Simulation summary

ordered AlAs0.5Sb0.5 in Pmn2_1, -1.5% [010] uniaxial strain
functional: HSE
theoretical Eg^dir: 1.632 eV

Sc3LaO6 in R3
functional: PW91
theoretical Eg^dir: 4.251 eV

α-quartz GeO2 in P3221
functional: HSE
theoretical Eg^dir: 5.393 eV
observed: band gap = 6.6 eV (hexagonal, quartz type)

MnTe in P6_3/mmc, at 1 gigapascals
functional: r²SCAN
remark: doubtful: the gap is so narrow that the bands may be crossed or inverted
theoretical Eg^dir: 0.772 eV
observed: MnTe (NiAs type, P63/mmc) at ambient pressure: smallest direct gap = 1.3 eV (approximate)

MgZn2O3 in Cmc21
functional: PBE0@PBE
theoretical Eg^dir: 4.036 eV
observed: MgZn2O3 (alloy, P63mc): band gap = 3.99 eV (film, optical transmission)

spinel MnIn2O4
functional: GGA-PBEsol
theoretical Eg^dir: 0.171 eV

Zn4S3O in P-43m
functional: PBE+D4
theoretical Eg^dir: 1.079 eV

ordered WSe0.25Te1.75 in P3m1
functional: HSE06@PBE
theoretical Eg^dir: 1.065 eV

tetragonal BaTiO3 in P4mm, +2.4% biaxial strain in the (100) plane, other dimensions held
functional: HSEsol
theoretical Eg^dir: 3.691 eV
observed: unstrained BaTiO3 (tetragonal, P4mm): smallest direct gap = 3.13 eV (single crystal, 298 K, from k^2 extrapolation, optical absorption edge)

ordered AgCl0.5Br0.5 in P3m1
functional: DFT-LDA
theoretical Eg^dir: 0.844 eV

ordered Sc0.4In0.4Ga0.2N in R3m, +0.75% (0001) biaxial strain
functional: GGA-PBEsol
theoretical Eg^dir: 1.957 eV

ordered HfNI0.5Br0.5, 2D slab
functional: HSE06@PBE
theoretical Eg^dir: 3.226 eV

ordered Hf0.5Ti0.5GeO4 in C2/m, -2% (010) biaxial strain
functional: r²SCAN
theoretical Eg^dir: 2.017 eV

AlTaO4 in P2/c
functional: HSE06@PBE
theoretical Eg^dir: 5.694 eV

Li2PbMgP2O8 in P-3, -0.8% [11-20] uniaxial strain
functional: HSE06@PBE
theoretical Eg^dir: 6.458 eV

Hf3GeO8 in P-43m, +2% (111) biaxial strain
functional: HSE06@PBE
theoretical Eg^dir: 6.136 eV